{"compound": "cubic Laves phase LuFe2", "method": "HSE06+D3", "E_form [eV atom⁻¹]": 0.03}
{"compound": "Rh2TiSn", "space_group": "I4/mmm", "method": "SCAN", "E_form [eV atom⁻¹]": -0.83}
{"compound": "alpha-ThSi2-type LaSi2", "space_group": "I41/amd", "method": "r²SCAN+D4", "E_form [eV atom⁻¹]": -0.72, "experiment": "formation enthalpy -44.4 kcal/mol, or -0.642 eV/atom (298 K)"}
{"compound": "alpha-SeO2", "method": "r²SCAN0", "computed band-gap energy [eV]": 6.39}
{"compound": "B2 HfRh", "method": "revPBE", "m_spin(Rh) [μ_B]": 0.00}
{"compound": "Eu3Fe5O12", "space_group": "Ia-3d", "method": "HSE06", "computed band-gap energy [eV]": 2.79}
{"compound": "Na2Ti3O7", "space_group": "P21/m", "method": "PBE+D3", "V/N [Å³/atom]": 12.1, "experiment": "volume 12.16 Å³/atom (diffraction)"}
{"compound": "Ca2N", "space_group": "R-3m", "method": "PBEsol", "bulk elastic modulus [GPa]": 36, "experiment": "bulk modulus 48.9 GPa (powder, synchrotron XRD in a diamond anvil cell without pressure medium)"}